First-principles data

Calculations on In$_{5}$Cu [P4/mmm] with r²SCAN yield a unit-cell edge length a of 3.202 angstrom, a lattice constant c of 13.57 angstrom, a density of 7.610 g/cm^3, an average nearest-neighbour interatomic distance of 3.009 angstrom, a smallest first-neighbour distance of indium of 2.817 angstrom and a maximum distance from In to its first-shell neighbors of 3.419 angstrom. As measured, Rb2MnF4 (K2NiF4 type, I4/mmm) has a density of 3.987 g/cm³ (X-ray density). With PBEsol, we obtain for Rb2MnF4 [Fmmm] a unit-cell edge length a of 5.982 angstrom, a cell length b of 5.984 angstrom, a lattice constant c of 13.74 angstrom, a density of 4.078 g/cm^3 and an average nearest-neighbour interatomic distance of 2.295 angstrom. With HSE06, we obtain for CuLi$_{4}$Br$_{5}$ [R3m] a unit-cell edge length a of 4.119 angstrom, a lattice constant c of 50.48 angstrom, a density of 3.296 g/cm^3 and an average nearest-neighbour interatomic distance of 2.517 angstrom. Calculations on Co$_{2}$TiZr$_{2}$Si$_{3}$ [Cmc2$_{1}$] with r²SCAN yield a unit-cell edge length a of 3.755 angstrom, a cell length b of 9.930 angstrom, a lattice constant c of 12.68 angstrom, a density of 6.074 g/cm^3, an average nearest-neighbour interatomic distance of 2.418 angstrom and a smallest first-neighbour distance of silicon of 2.238 angstrom. With r²SCAN, we obtain for Ga$_{3}$CoZr$_{4}$ [Pmm2] a unit-cell edge length a of 3.779 angstrom, a cell length b of 3.846 angstrom, a lattice constant c of 10.18 angstrom, a density of 7.106 g/cm^3 and an average nearest-neighbour interatomic distance of 2.623 angstrom. Experiment gives C18H10Cl2 (P-1) a = 3.861, b = 8.664, c = 19.686 Å (single crystal, 293 K, single-crystal X-ray diffraction, on the paper's own axes). Calculations on C$_{18}$H$_{10}$Cl$_{2}$ [P-1] (at 6 GPa) with r2SCAN+D3(BJ) yield a unit-cell edge length a of 3.369 angstrom, a cell length b of 8.090 angstrom, a lattice constant c of 18.61 angstrom, a density of 1.967 g/cm^3, an average nearest-neighbour interatomic distance of 1.203 angstrom and a smallest first-neighbour distance of hydrogen of 1.077 angstrom. With r²SCAN, we obtain for CaSb [P6$_{3}$/mmc] (+3% biaxial strain in the (0001) plane) a unit-cell edge length a of 4.935 angstrom. Calculations on Ti$_{2}$Hf$_{3}$Se$_{7}$Te$_{3}$ [P3m1] with r2SCAN+rVV10 yield a unit-cell edge length a of 3.741 angstrom, a lattice constant c of 31.79 angstrom, a density of 6.752 g/cm^3 and an average nearest-neighbour interatomic distance of 2.665 angstrom. Calculations on Zn$_{6}$AgTi [P4/mmm] with r²SCAN yield a unit-cell edge length a of 4.083 angstrom, a lattice constant c of 7.083 angstrom, a density of 7.706 g/cm^3 and an average nearest-neighbour interatomic distance of 2.700 angstrom. With PBEsol, we obtain for Al$_{2}$Ir$_{2}$FeMnNb$_{2}$ [P-4m2] a unit-cell edge length a of 4.280 angstrom, a lattice constant c of 6.069 angstrom, a density of 10.98 g/cm^3, an average nearest-neighbour interatomic distance of 2.621 angstrom, a smallest first-neighbour distance of iron of 2.619 angstrom and a maximum distance from Fe to its first-shell neighbors of 2.623 angstrom. Calculations on Au$_{2}$AgCsSe$_{2}$ [C2/m] (-0.8% biaxial strain in the (001) plane) with HSE06 yield a unit-cell edge length a of 10.23 angstrom, a cell length b of 6.513 angstrom, a lattice constant c of 6.285 angstrom, a density of 6.309 g/cm^3, an average nearest-neighbour interatomic distance of 2.680 angstrom and a smallest first-neighbour distance of silver of 2.532 angstrom. With r²SCAN, we obtain for Pd$_{3}$Te$_{8}$ [R-3] (+1.6% uniaxial strain along [0001]) a unit-cell edge length a of 9.447 angstrom, a lattice constant c of 10.98 angstrom, a density of 7.866 g/cm^3, an average nearest-neighbour interatomic distance of 2.689 angstrom, a smallest first-neighbour distance of tellurium of 2.674 angstrom and a maximum distance from Te to its first-shell neighbors of 3.212 angstrom. When Cu2ZnSiTe4 (I-42m) is measured, a = 5.961, c = 11.789 Å (tetragonal) and the density is 5.77 g/cm³ (stannite, 300 K, X-ray). Calculations on stannite Cu2ZnSiTe4 [I-42m] with HSE06 yield a unit-cell edge length a of 5.987 angstrom, a lattice constant c of 11.96 angstrom, a density of 5.663 g/cm^3, an average nearest-neighbour interatomic distance of 2.566 angstrom, a smallest first-neighbour distance of zinc of 2.684 angstrom and a maximum distance from Zn to its first-shell neighbors of 2.684 angstrom. Calculations on Mg2In4AlZnSn4 [I222] (-1% biaxial strain in the (010) plane) with r²SCAN yield a unit-cell edge length a of 6.420 angstrom, a cell length b of 6.529 angstrom, a lattice constant c of 14.01 angstrom, a density of 6.082 g/cm^3, an average nearest-neighbour interatomic distance of 2.909 angstrom and a smallest first-neighbour distance of indium of 2.958 angstrom. With r²SCAN, we obtain for BiAgPdBaSb [Pma2] a unit-cell edge length a of 6.897 angstrom, a cell length b of 11.23 angstrom, a lattice constant c of 6.909 angstrom, a density of 8.466 g/cm^3, an average nearest-neighbour interatomic distance of 2.931 angstrom and a smallest first-neighbour distance of palladium of 2.667 angstrom. With r²SCAN, we obtain for Ni$_{2}$Nb$_{5}$ [I4/mmm] (at 16 GPa) a unit-cell edge length a of 3.146 angstrom, a lattice constant c of 20.92 angstrom, a density of 9.333 g/cm^3, an average nearest-neighbour interatomic distance of 2.635 angstrom, a smallest first-neighbour distance of nickel of 2.545 angstrom and a maximum distance from Ni to its first-shell neighbors of 2.567 angstrom. Calculations on AgCoLa$_{2}$Mg [P4/mmm] with r²SCAN yield a unit-cell edge length a of 5.165 angstrom, a lattice constant c of 4.986 angstrom, a density of 5.854 g/cm^3 and an average nearest-neighbour interatomic distance of 2.748 angstrom. With r²SCAN, we obtain for VCa$_{2}$O$_{4}$ [I-42d] (no spin) a unit-cell edge length a of 7.734 angstrom, a lattice constant c of 6.945 angstrom, a density of 3.119 g/cm^3 and an average nearest-neighbour interatomic distance of 1.940 angstrom. Calculations on PtRb$_{4}$As$_{2}$ [R-3m] (at 6 GPa) with r²SCAN yield a unit-cell edge length a of 5.481 angstrom, a lattice constant c of 25.70 angstrom, a density of 5.117 g/cm^3, an average nearest-neighbour interatomic distance of 2.855 angstrom, a smallest first-neighbour distance of platinum of 2.314 angstrom and a maximum distance from Pt to its first-shell neighbors of 2.314 angstrom. With HSE06+D3, we obtain for PF$_{3}$ [P6$_{3}$mc] (at 4 GPa) a unit-cell edge length a of 5.319 angstrom, a lattice constant c of 4.465 angstrom, a density of 2.670 g/cm^3 and an average nearest-neighbour interatomic distance of 1.575 angstrom. Calculations on UPdSb2 [P4/nmm] (+2% biaxial strain in the (001) plane) with PBEsol yield a unit-cell edge length a of 4.390 angstrom, a lattice constant c of 9.235 angstrom, a density of 10.97 g/cm^3, an average nearest-neighbour interatomic distance of 2.937 angstrom, a smallest first-neighbour distance of antimony of 2.754 angstrom and a maximum distance from Sb to its first-shell neighbors of 3.237 angstrom. Calculations on NbHf$_{3}$O$_{8}$ [Cmmm] (+2% uniaxial strain along [001]) with r²SCAN yield a unit-cell edge length a of 7.052 angstrom, a cell length b of 10.04 angstrom, a lattice constant c of 3.634 angstrom, a density of 9.758 g/cm^3, an average nearest-neighbour interatomic distance of 2.168 angstrom and a smallest first-neighbour distance of niobium of 2.160 angstrom. With HSE06, we obtain for PbCaK$_{2}$I$_{6}$ [Fm-3m] a unit-cell edge length a of 12.51 angstrom, a density of 3.685 g/cm^3 and an average nearest-neighbour interatomic distance of 3.363 angstrom. Calculations on SnZnP$_{14}$ [Pnma] (+1.5% uniaxial strain along [010]) with HSE06 yield a unit-cell edge length a of 12.97 angstrom, a cell length b of 9.942 angstrom, a lattice constant c of 10.62 angstrom, a density of 2.996 g/cm^3, an average nearest-neighbour interatomic distance of 2.244 angstrom and a smallest first-neighbour distance of zinc of 2.445 angstrom. With r²SCAN, we obtain for Al$_{3}$Sc$_{2}$SiGe [P-1] (+3% biaxial strain in the (001) plane) a unit-cell edge length a of 5.379 angstrom, a cell length b of 7.757 angstrom, a lattice constant c of 7.571 angstrom, a density of 3.570 g/cm^3, an average nearest-neighbour interatomic distance of 2.606 angstrom and a smallest first-neighbour distance of germanium of 2.424 angstrom. With HSE06, we obtain for GaAl6Sb4As3 [R3m] (+1.5% biaxial strain in the (0001) plane) a unit-cell edge length a of 4.275 angstrom, a lattice constant c of 71.75 angstrom, a density of 4.138 g/cm^3, an average nearest-neighbour interatomic distance of 2.555 angstrom, a smallest first-neighbour distance of arsenic of 2.466 angstrom and a maximum distance from As to its first-shell neighbors of 2.571 angstrom. With r²SCAN, we obtain for Au$_{2}$Lu [P6/mmm] (+1.2% uniaxial strain along [0001]) a unit-cell edge length a of 4.650 angstrom, a lattice constant c of 3.315 angstrom, a density of 15.22 g/cm^3, an average nearest-neighbour interatomic distance of 2.842 angstrom, a smallest first-neighbour distance of gold of 2.685 angstrom and a maximum distance from Au to its first-shell neighbors of 2.685 angstrom. Measurements on C8H10N2O3 (Cc) find a = 14.15, b = 9.285, c = 8.108 Å (single crystal, 223 K, single-crystal X-ray diffraction, on the paper's own axes). Calculations on C8H10N2O3 [Cc] with r2SCAN+D3(BJ) yield a unit-cell edge length a of 13.77 angstrom, a lattice constant c of 8.032 angstrom, a density of 1.426 g/cm^3, an average nearest-neighbour interatomic distance of 1.136 angstrom, a cell angle beta (conventional cell) of 116.7 ° and a smallest first-neighbour distance of nitrogen of 1.028 angstrom. With r²SCAN, we obtain for Pb3ZrTi2O9 [P4/mmm] (at 1.5 GPa) a unit-cell edge length a of 4.023 angstrom, a lattice constant c of 11.95 angstrom, a density of 8.175 g/cm^3 and an average nearest-neighbour interatomic distance of 2.131 angstrom. With r²SCAN, we obtain for Co21Ga2B6 [Fm-3m] (at 4 GPa) a unit-cell edge length a of 10.34 angstrom, a density of 8.667 g/cm^3, an average nearest-neighbour interatomic distance of 2.093 angstrom, a smallest first-neighbour distance of boron of 2.036 angstrom, a maximum distance from B to its first-shell neighbors of 2.081 angstrom and a (V − V$_{0}$)/V$_{0}$ of -1.629 %. Calculations on PdRhV$_{6}$ [Pm-3] with r²SCAN yield a unit-cell edge length a of 4.762 angstrom, a density of 7.917 g/cm^3 and an average nearest-neighbour interatomic distance of 2.437 angstrom. Calculations on RhCoRu2Ni2 [Cm] (at 4 GPa) with PBEsol yield a unit-cell edge length a of 5.191 angstrom, a cell length b of 8.249 angstrom, a lattice constant c of 6.751 angstrom, a density of 11.27 g/cm^3, an average nearest-neighbour interatomic distance of 2.499 angstrom and a smallest first-neighbour distance of rhodium of 2.541 angstrom.